Calculated properties

Task: estimate the r²SCAN result for PbNbO3 (space group Pm-3m).
Answer: D(E) averaged from about 0.4 eV below to about 0.4 eV above E_F 0.356 states/eV per atom

Task: estimate the PET-OMat-S (machine-learned potential) result for a (010) slab of Sn2Au3Pd4 (space group C2/m) (t_film = 6.2 Å).
Answer: surface energy σ 0.93 J m⁻²

Task: estimate the vdW-DF3-opt2 result for Zr substituting for Sc in BaSc2Te4 (space group Cmcm) (1 in 8) (remark: doubtful: it includes the strain energy of another functional's geometry).
Answer: energy of substitution 1.04 eV

Q: What does mBEEF give for Se substituting for S (4-fold site) in RuCo8S8 (space group I4/mmm) (1 in 16) (remark: doubtful: it includes the strain energy of another functional's geometry)?
A: The energy of substitution is 0.62 eV.

Q: What does r2SCAN+SOC give for a (100) slab of Pt2LaGe (space group Pnma) (t_film = 7.6 Å)?
A: The computed band gap is 0.00 eV.

Task: estimate the SCAN+rVV10 result for a (11-20) slab of SnAu2Sb (space group R-3m) (t_film = 8.1 Å).
Answer: computed band gap 0.00 eV

Task: estimate the GGA-PBEsol result for Sc4AsS2 (space group P21/m) (remark: doubtful: it relaxed to a cell whose proportions differ from the given one's by over 8%).
Answer: D(E) averaged from about 0.4 eV below to about 0.4 eV above E_F 0.585 states/eV per atom

Q: What does HISS give for a neutral zirconium vacancy (V_Zr) in GaZr4Si (space group I422) (24 atoms/cell)?
A: The D(E) averaged from about 0.4 eV below to about 0.4 eV above E_F is 0.635 states/eV per atom.

Experimentally, CrPS4 (C2/m) has an ordered moment of 2.8 μB (for Cr, 3 K, neutron powder diffraction).
Task: estimate the rVV10 result for CrPS4 (chromium thiophosphate) (space group C2/m).
Answer: highest spin magnetic moment among all atomic sites 2.716 Bohr magnetons

Q: What does HSE give for a (100) surface slab of SrS3 (strontium trisulfide) (thickness ≈ 13 Å, O substituted for the outermost S) (remark: doubtful: the cells may differ in a second way, such as a distortion that only some of them made, so their differences needn't come from the stated change)?
A: The computed minimum vertical band gap is 2.951 eV.

Q: What does PET-OMAD-S (machine-learned potential) give for AuAg3Ca2Ge2S8 (space group P2)?
A: The highest phonon frequency at q = 0 for the cell used in the calculation is 392.8 1/cm.

Q: What does r²SCAN give for the (10-11) surface of YbHg2 (space group P6/mmm) (10.6 Å film)?
A: The average nearest-neighbor distance ⟨d_NN⟩ is 2.977 Å, the film thickness (nucleus to nucleus) is 8.885 Å and the closest atom–atom distance is 2.834 Å.